Calculated properties

Within r2SCAN, ordered Zr₀.₁₂₅Ti₀.₈₇₅N in Fm3̄m is found to have a net spin moment of 0.00 μB/atom.

Y5TeSe4 in C2/m was studied in r2SCAN+rVV10, where its volume per atom equals 24.6 Å³ per atom.

Within r2SCAN, the antiperovskite InCo₃N (100) surface (remark: on the CoIn side of (100), next to Co and In) is found to have a NH₃ dissociated-state energy with the fragments next to each other (r2SCAN meta-GGA) of 0.26 eV.

perovskite neodymium manganite was studied in r2SCAN (remark: 4f moments left out), where its largest atom-resolved magnetic moment equals 3.39 μB, its saturation magnetization equals 0.79 T, its spin polarization ratio at the Fermi energy (absolute value) equals 100 % and its FM stabilisation energy against the most favourable competing order equals 12 meV per magnetic atom. In experiments on NdMnO3 (Pnma), the ordered moment is 3.22 μB (for Mn, 1.5 K, neutron powder diffraction).

the Sb₂AsSe₂ (201̄) surface in C2/m was studied in r2SCAN+rVV10, where its E_vac − E_VBM equals 4.42 eV.

Within HSE06+D3, CdSn₇S₈C₈N₈F₈ in Cm is found to have a calculated electronic band gap of 3.36 eV.

Within r2SCAN, the (010) surface of Zr5Si4 in Pnma is found to have an E_vac − E_F of 4.91 eV.

Within NEVPT2, schafarzikite-type zinc antimonite (ion: Ni2+, site: Zn) is found to have a Ni(II) ³T2 crystal-field band energy of 1.05 eV, a Ni²⁺ ³A_2 → ³T_1(F) transition energy of 1.80 eV and a Ni²⁺ ³A_2 → ³T_1(P) transition energy of 3.39 eV.

Within r2SCAN, CaTh(AsO4)2 in I-4m2 is found to have a formation energy of -2.55 eV per atom.

CaCu2O4 in I41/a was studied in DD-r2SCANH with spin-orbit coupling, where its E_g^dir − E_g (DD-r2SCANH) equals 0.04 eV.

The (213) surface of Bi4O4Se3 in Amm2 was studied in r2SCAN, where its surface formation energy equals 0.39 J/m^2.

(NH₄)₂Mg₃(SO₄)₃(OH)₂·2H₂O in Cmc2₁ was studied in r2SCAN+rVV10, where its net spin moment equals 0.00 μB/atom.

Within the study of adsorption in HSE06+D4 (starting from r2SCAN's structures), the (010) surface of Zn2SnSiN4 in Pmn21 is found to have an adsorption energy E_ads of CO calculated using HSE06 with the D4 dispersion correction of -0.52 eV.

the intermetallic Ti₄MoIr₃ (104) surface in I4/mmm was studied in r2SCAN, where its surface formation energy equals 2.69 J/m^2.

Within r2SCAN, magnesium hafnium nitride (Mg₄HfN₄) in P1̄ is found to have a volume per atom of 12.7 Å³ per atom.

Within a fit to the RPA's screening (on r2SCAN's bands), calcium titanium oxide (Ca₂Ti₃O₈) in C2/m is found to have an inverse range of the dielectric screening of 1.40 Å⁻¹.

Within PBEsol, Ta₄BTe₈ in Pbam (compare: elements) is found to have a volume V from the PBE functional revised for solids (PBEsol) of 25.92 Å³ per atom and a PBEsol formation energy of -0.432 eV per atom. In the lab, it shows a volume of 25.30 Å³/atom (diffraction).

In₇Mg₁₆BiP₈N₃₂ in Cm was studied in r2SCANh, where its net spin moment equals 0.00 μB/atom.

zirconium mercury nitride (Zr₂HgN) in P6₃/mmc was studied in r2SCAN, where its net spin moment equals 0.00 μB/atom.

Within r2SCAN+rVV10, the intermetallic TaW₈ (110) surface in I4/mmm is found to have a surface formation energy of 3.82 J/m^2.

Within r2SCAN+rVV10, copper mercury telluride (CuHgTe₂) in I4̄2d is found to have a mass density of 7.44 g/cc, an energy above the lowest-energy combination of other phases of 27 meV/atom, a cohesive energy E_c of 2.56 eV per atom and a density of states at the Fermi level of 0.61 per eV per atom.

Within r2SCAN, intermetallic Co₈Ni₃ in C2/m is found to have a bulk modulus K of 219 GPa.

A (001) slab of rubidium silver telluride (RbAg₃Te₂) in C2/m (atoms: as cut) was studied in HSE06, as a correction to r2SCAN+rVV10, where its HSE06 ionization potential equals 2.24 eV and its E_vac − E_C (HSE06) equals 1.24 eV.

Within r2SCAN, manganese platinum germanide (MnPt₁₁Ge₂₄) in P2/m (remark: the magnetic order is undecided) is found to have a largest atom-resolved magnetic moment of 3.13 μB, a saturation magnetization of 0.00 T, a spin polarization ratio at the Fermi energy (absolute value) of 0.00 % and a FM stabilisation energy against the most favourable competing order of -4 meV per magnetic atom.